| Crystal | Symmetry | Case | Functional | Remark | Ionisation energy [eV] | measured |
|---|---|---|---|---|---|---|
| (100) orthorhombic ordered Cs$_{0.5}$Rb$_{0.5}$O surface | Imm2, no. 44 | 10.5 Å slab | PBEsol | - | 2.0 | - |
| ilmenite-type MgSnO3 | R-3 | (11-20) surface, 5.3 Å film | PBE | - | 6.9 | - |
| LiNO2(1 0 0) surface | Imm2, no. 44 | 9.9 Å film | PBE | - | 6.4 | - |
| AlAs | - | (110) film, about 14 Å thick, with Sb for the outermost As | PBE0@PBE | - | 5.4 | - |
| Sn2GeSiO8 | Cmm2 | (010) surface, 9.6 Å film | SCAN | - | 7.5 | - |
| monoclinic ordered W$_{0.5}$Mo$_{0.5}$SSe | Cm, no. 8 | freestanding sheet, 2 ML | LDA | doubtful | 5.4 | - |
| monoclinic In$_6$Se$_3$Te$_2$S | Cm, no. 8 | freestanding sheet, 1-layer | r2SCAN+D4 | doubtful | 5.9 | - |
| (11-20) trigonal AlBN$_2$ surface | P3m1, no. 156 | 5.7 Å slab | TPSS | - | 5.0 | - |
| monoclinic GaIn$_5$Se$_6$ | Cm, no. 8 | freestanding sheet, 2 ML | HSE06@PBE | doubtful | 5.9 | - |
| ZnTe | F-43m | (110) surface, 19.3 Å film | PW91 | - | 5.1 | ionisation energy = 5.76 eV ((110) face) |
| (100) orthorhombic ordered Si$_{0.5}$Sn$_{0.5}$ surface | Pmm2, no. 25 | d$_{slab}$ = 10.7 Å, hydrogen termination | r2SCAN | - | 4.7 | - |
| (11-20) trigonal ordered In$_{0.25}$Ga$_{0.75}$As$_{0.5}$Sb$_{0.5}$ surface | P3m1, no. 156 | 8.6 Å slab | PBE | - | 4.9 | - |
| (001) rock-salt lead monotelluride surface | Fm-3m, no. 225 | 19.3 Å slab | PBEsol | - | 4.6 | PbTe (Fm-3m): ionisation energy = 5 eV (photoemission threshold) |
| monoclinic lutetium orthotantalate (LuTaO$_4$) | Pc, no. 7 | (010) surface plane, 15.1 Å slab | HSE06 | - | 8.4 | - |
| (0001) corundum-type indium sesquioxide surface | - | 4.8 Å slab | PBEsol | - | 5.7 | In2O3 (Ia-3): ionisation energy = 8.15 eV |
| epsilon-indium(II) selenide | - | freestanding sheet, 3 ML | PBEsol+D3(BJ) | - | 5.3 | - |